ordered Rb0.4K0.6F (C2/m) | r2SCAN meta-GGA | volume: 20.6 Å³ per atom
SrCuZn2F8 (Cmmm) | r2SCAN meta-GGA | volume: 13.4 Å³ per atom
ZrCu4In (F-43m) | r2SCAN meta-GGA | volume: 14.6 Å³ per atom
Pd4CuAl (Cmmm) | r2SCAN meta-GGA | volume: 14.0 Å³ per atom
PbS (P21/m) | r2SCAN+rVV10 | volume: 29.1 Å³ per atom [experimental value: PbS (Fm-3m): volume = 26.15 Å³/atom (diffraction)]
Cs4AgAuBr2 (I4/mmm) | r2SCAN+rVV10 | volume: 47.5 Å³ per atom
SrNi4Sb12 (Im-3) | r2SCAN meta-GGA | volume: 23.6 Å³ per atom
BaLa2Zn (P4/mmm) | r2SCAN meta-GGA | volume: 38.1 Å³ per atom
AcVO4 (I41/amd) | r2SCAN meta-GGA | volume: 16.3 Å³ per atom
bismuth nickel oxide (BiNiO3) (R-3) | r2SCAN+U | volume: 12.6 Å³ per atom
NaCa3PtO6 (R-3c) | r2SCAN meta-GGA | volume: 12.4 Å³ per atom
LiNiSnO4 (Imma) | r2SCAN+U | volume: 11.0 Å³ per atom
La2Co2PdP4 (P-4m2) | r2SCAN meta-GGA | volume: 17.4 Å³ per atom
YMnIrGe2 (I-4m2) | r2SCAN meta-GGA | volume: 17.5 Å³ per atom
K2Cu3(SeO3)4 (P-1) | r2SCAN+U | volume: 14.7 Å³ per atom
Cs2PaSI5 (I4mm) | r2SCAN+rVV10 | volume: 43.5 Å³ per atom